Cu2InGaO4 (P-3m1) by WC -> B$_0$ 144 GPa
monoclinic CoPt$_3$GeSi$_3$ (Pm) by PET-OMat-S (machine-learned potential) -> B$_0$ 168 GPa
ZrGeO4 (C2/m) by MACE-MPA-0 (machine-learned potential) -> B$_0$ 128 GPa; vs experiment: ZrGeO4 (I41/a): bulk modulus = 238 GPa (high-pressure angle-dispersive powder X-ray diffraction)
monoclinic ordered PdSi$_{0.25}$Ge$_{0.75}$ (Pm) by SevenNet-l3i5 (machine-learned potential) -> B$_0$ 122 GPa
trigonal MoSiC$_2$ (P3m1) by PET-MAD-S 1.6 (machine-learned potential) -> B$_0$ 218 GPa
trigonal Cd$_5$MgSe$_3$Te$_3$ (P3m1) by PET-OMat-S (machine-learned potential) -> B$_0$ 39 GPa
rhombohedral ordered Ga$_4$P$_{2.5}$Sb$_{0.5}$Bi (R3m) by PET-OMAD-S (machine-learned potential) -> B$_0$ 61 GPa
cubic CdCsCl$_3$ (Pm$\bar{3}$m) by r²SCAN+rVV10 -> B$_0$ 39 GPa
rhombohedral ordered In$_{0.4}$Sc$_{0.2}$Al$_{0.4}$N (R3m) by PET-OMat-S (machine-learned potential) -> B$_0$ 144 GPa
rhombohedral CaPdBr$_6$ (calcium palladium bromide) (R$\bar{3}$) by RPBE -> B$_0$ 21 GPa
Ga4Al3N7 (R3m) by PET-OMat-S (machine-learned potential) -> B$_0$ 177 GPa
cubic CaF$_2$ by DFT (PBEsol) -> B$_0$ 87 GPa; vs experiment: bulk modulus = 84.5 GPa (fluorite, 298 K, adiabatic, from single-crystal elastic constants, pulse ultrasonic)
monoclinic InSb$_3$Se$_2$Te$_4$ (Pm) by PET-OMat-S+D3(BJ) (machine-learned potential) -> B$_0$ 41 GPa
face-centered cubic Au by LAK -> B$_0$ 100 GPa; vs experiment: bulk modulus = 165 GPa (typical value)
tetragonal ordered Ta$_{2.5}$Nb$_{2.5}$Si$_3$ (I$\bar{4}$) by MACE-MPA-0 (machine-learned potential) -> B$_0$ 259 GPa
cubic intermetallic LaPb$_3$ (Pm$\bar{3}$m) by MACE-MPA-0 (machine-learned potential) -> B$_0$ 50 GPa